formula; symmetry; system; functional; remark; result; experimental value
Ca2 O4 Ti1; I4/mmm; (0 0 1) facet; r2SCAN; -; surface energy per unit area 1.02 J m-2; -
Fe3Rh3Si2; Pmmm; -; r2SCAN; -; mean atomic volume 12.6 A^3/atom; -
Mn5Co6Ge; P-3m1; (10-13) surface; r2SCAN; -; surface energy per unit area 2.27 J m-2; -
Y2SiTe; R-3m; (10-14) surface; r²SCAN+rVV10; -; surface energy per unit area 0.82 J m-2; -
BaAgTeF; P4/nmm; (112) surface; r²SCAN+rVV10; -; surface energy per unit area 0.61 J m-2; -
Sc2TiO5; Cmc21; gap: HSE06, wavelength: 589, thickness: 500; r²SCAN with independent particles and HSE06's gap; -; "polarization anisotropy of the absorption onset 0.30 eV; optical absorption coefficient α at 589 nm 0.00 per μm; theoretical maximum solar cell efficiency for a film 500 nm thick 0.0 %; IPA optical dielectric constant 4.06; Abbe coefficient 31.0"; -
As4 Be1 Cd1 Ge2; I-4; interstitial bromine; the study of a defect (r²SCAN, against HSE06's band edges); -; "defect formation energy E_f (EF at midgap, most favorable chemical potentials) 3.42 eV; formation energy of the interstitial with the Fermi level at midgap, referenced to the pure element 2.03 eV"; -
Ca3 O32 Sr1 V12; C2/m; -; HSE06; the magnetic order is undecided; "largest atomic magnetic moment 0.77 μB; magnetization 0.07 T; E(lowest non-FM order) − E(FM) 0.0 meV per magnetic atom"; -
zinc-blende ZnS; -; -; optB86b-vdW; -; mean atomic volume 19.7 A^3/atom; volume 19.09 Å³/atom (diffraction)
Cd1 Ga1 Sb1 Te1; Pmn2_1; -; r²SCAN+rVV10, from the elastic constants; -; "longitudinal elastic wave velocity of the polycrystalline aggregate 3.67 km/s; vt (polycrystal) 1.95 km/s; elastic Debye temperature 204 K"; -
K3 Se4 V1; I-42m; (1 1 2) facet; r²SCAN+rVV10; perhaps lowered by a distortion; surface energy per unit area 0.17 J m-2; -
CaBeO2; P3121; neutral O vacancy, O-rich; r2SCAN; -; formation energy E_f 7.29 eV; -